Simulation summary

- trigonal Hf$_{6}$N$_{2}$O (No. 162), at 2.5 GPa: AM05 density of states within about 0.2 eV of the Fermi level 0.662 states/eV per atom
- cubic Cu$_{3}$PS$_{4}$ (No. 215): r²SCAN density of states within about 0.2 eV of the Fermi level 0.093 states/eV per atom
- tetragonal Hf-Rh-Au compound Hf$_{2}$RhAu (No. 123): HSE density of states within about 0.2 eV of the Fermi level 0.660 states/eV per atom, mean Fermi velocity 5.164 10⁵ m/s
- V3Ag (Cmmm): r²SCAN density of states within about 0.2 eV of the Fermi level 1.042 states/eV per atom, mean Fermi velocity 2.815 10⁵ m/s, shear modulus (Hill average) 48.66 GPa, Young's modulus (Hill average) 133.1 GPa, Poisson's ratio (Hill average) 0.367, longitudinal speed of sound in a polycrystal 5.535 km/s
- rhombohedral Ba-Au-Cu compound Ba$_{2}$AuCu (No. 160), uniaxial strain ε = +2.4% along [1$\bar{1}$00]: HSE density of states within about 0.2 eV of the Fermi level 0.499 states/eV per atom, mean Fermi velocity 3.994 10⁵ m/s, energy relative to the unstrained cell 2.380 meV/atom, uniaxial stress, positive in tension 0.825 GPa
- cubic Y-Au-Ag compound Y$_{2}$AuAg (No. 225): WC density of states within about 0.2 eV of the Fermi level 0.609 states/eV per atom, mean Fermi velocity 4.370 10⁵ m/s
- D019 TiAl$_{3}$: N12-SX density of states within about 0.2 eV of the Fermi level 0.412 states/eV per atom
- orthorhombic Au-Pd-In compound AuPd$_{3}$In$_{2}$ (No. 38), same cell size and shape as AuAg$_{3}$In$_{2}$: N12 density of states within about 0.2 eV of the Fermi level 0.436 states/eV per atom
- gamma′-Ni$_{3}$Al (No. 221): vdW-DF2 density of states within about 0.2 eV of the Fermi level 0.955 states/eV per atom, mean Fermi velocity 2.311 10⁵ m/s, spin polarisation near the Fermi level -44.63 %, largest spin moment on one atom 0.245 μB; vs lab value: ordered moment = 0.075 μB (cubic Cu3Au type (L1_2), for Ni, magnetisation)
- alpha-AuTi$_{3}$ (No. 221): LDA density of states within about 0.2 eV of the Fermi level 1.657 states/eV per atom, mean Fermi velocity 1.840 10⁵ m/s
- trigonal V$_{2}$PtS$_{2}$Se$_{4}$ (No. 156): rVV10 density of states within about 0.2 eV of the Fermi level 0.490 states/eV per atom, spin polarisation near the Fermi level 78.67 %, shear modulus (Hill average) 20.73 GPa, Young's modulus (Hill average) 53.95 GPa, elastic constant C11 108.2 GPa, elastic constant C12 47.06 GPa
- trigonal In$_{4}$N$_{2}$PBi (No. 156): MS1 density of states within about 0.2 eV of the Fermi level 0.233 states/eV per atom
- L12 TiPt$_{3}$ (No. 221), uniaxial strain ε = +2% along [111]: r²SCAN density of states within about 0.2 eV of the Fermi level 0.369 states/eV per atom, mean Fermi velocity 2.718 10⁵ m/s, energy relative to the unstrained cell 6.677 meV/atom, uniaxial stress, positive in tension 7.006 GPa
- orthorhombic Sc-Ni-Cu compound ScNiCu (No. 63): N12 density of states within about 0.2 eV of the Fermi level 0.718 states/eV per atom
- hexagonal MoN (molybdenum nitride) (No. 194), biaxially strained by -2.4% in the (11$\bar{2}$0) plane: r²SCAN density of states within about 0.2 eV of the Fermi level 0.357 states/eV per atom, energy relative to the unstrained cell 29.07 meV/atom, mean in-plane stress, positive in tension -19.88 GPa
- tetragonal Sc$_{2}$S (scandium sulfide) (No. 139): LDA density of states within about 0.2 eV of the Fermi level 0.754 states/eV per atom
- La3C (R-3m), on the lattice of Y3C: r²SCAN density of states within about 0.2 eV of the Fermi level 1.055 states/eV per atom, mean Fermi velocity 2.937 10⁵ m/s, Drude plasma energy (mean over directions) 3.843 eV, Drude plasma energy (in the basal plane) 3.832 eV, Drude plasma energy (along c) 3.866 eV, resistivity times mean free path, ρλ (mean over directions) 13.08 10⁻¹⁶ Ω m²
- trigonal Ca$_{2}$Au$_{2}$PSb (No. 156), at 1 GPa: MS2 density of states within about 0.2 eV of the Fermi level 0.157 states/eV per atom
- tetragonal Ca-Zn-Ga compound Ca$_{3}$Zn$_{2}$Ga (No. 123), biaxially strained by -0.5% in the (100) plane: r²SCAN density of states within about 0.2 eV of the Fermi level 0.481 states/eV per atom, energy relative to the unstrained cell 0.320 meV/atom, mean in-plane stress, positive in tension -0.334 GPa
- tetragonal SrPdGe$_{3}$ (strontium palladium germanide) (No. 107): GGA-PBEsol density of states within about 0.2 eV of the Fermi level 0.364 states/eV per atom, Drude plasma energy (mean over directions) 5.175 eV, Drude plasma energy (in the basal plane) 5.621 eV, Drude plasma energy (along c) 4.141 eV, resistivity times mean free path, ρλ (mean over directions) 15.39 10⁻¹⁶ Ω m², resistivity times mean free path, ρλ (in the basal plane) 13.72 10⁻¹⁶ Ω m²
- trigonal SrMgPt$_{2}$Si$_{2}$ (strontium magnesium platinum silicide) (No. 164): TM density of states within about 0.2 eV of the Fermi level 0.380 states/eV per atom
- orthorhombic Ta-Nb-W compound Ta$_{2}$NbW$_{5}$ (No. 25): GGA-PBEsol density of states within about 0.2 eV of the Fermi level 0.796 states/eV per atom, shear modulus (Hill average) 92.72 GPa, Young's modulus (Hill average) 249.4 GPa, Poisson's ratio (Hill average) 0.345, longitudinal speed of sound in a polycrystal 4.777 km/s, transverse speed of sound in a polycrystal 2.324 km/s
- NbSnSSe3 (P3m1): HSE06+D3(BJ) density of states within about 0.2 eV of the Fermi level 0.322 states/eV per atom
- W3Ge (Pm-3n), on the lattice of Cr3Ge: r²SCAN density of states within about 0.2 eV of the Fermi level 0.315 states/eV per atom
- TaTiSi (I4/mmm): rev-vdW-DF2 density of states within about 0.2 eV of the Fermi level 0.607 states/eV per atom
- orthorhombic Ta2WMoP4 (Amm2): LAK density of states within about 0.2 eV of the Fermi level 0.345 states/eV per atom
- monoclinic HfVS$_{2}$Se$_{2}$ (No. 12): TM density of states within about 0.2 eV of the Fermi level 0.388 states/eV per atom, spin polarisation near the Fermi level 80.38 %, largest spin moment on one atom 1.202 μB
- cubic Ba-Cu compound BaCu$_{2}$ (No. 227), same cell size and shape as BaPd$_{2}$: HSE density of states within about 0.2 eV of the Fermi level 0.248 states/eV per atom
- trigonal V$_{2}$C (vanadium carbide) (No. 162): HSE density of states within about 0.2 eV of the Fermi level 0.330 states/eV per atom
- hexagonal BaTiAs$_{2}$ (barium titanium arsenide) (No. 194), biaxially strained by +2.4% in the (0001) plane: GGA-PBEsol density of states within about 0.2 eV of the Fermi level 0.312 states/eV per atom, mean in-plane stress, positive in tension 1.914 GPa
- trigonal TaMo$_{3}$N$_{4}$ (tantalum molybdenum nitride) (No. 164): N12 density of states within about 0.2 eV of the Fermi level 0.373 states/eV per atom
- K2NaZnF6 (Fm-3m): GGA-PBEsol (remark: doubtful: the average over energy may be far from the value at the Fermi level itself, and can even change the other way) density of states within about 0.2 eV of the Fermi level 0.839 states/eV per atom